Computed values

Compound	Symmetry	Functional	Result	experiment
Si$_2$ON$_2$	#36	revTPSS	lattice parameter a 8.939 Å; b-axis length 5.530 Å; c-axis lattice parameter 4.870 Å	a = 8.871, b = 5.491, c = 4.85 Å (diffraction, on the paper's own axes)
thallium gallium telluride (TlGaTe$_2$)	#140	BLYP	lattice parameter a 9.072 Å; c-axis lattice parameter 7.148 Å	a = 8.43, c = 6.858 Å (TlSe type, 298 K, X-ray powder diffraction)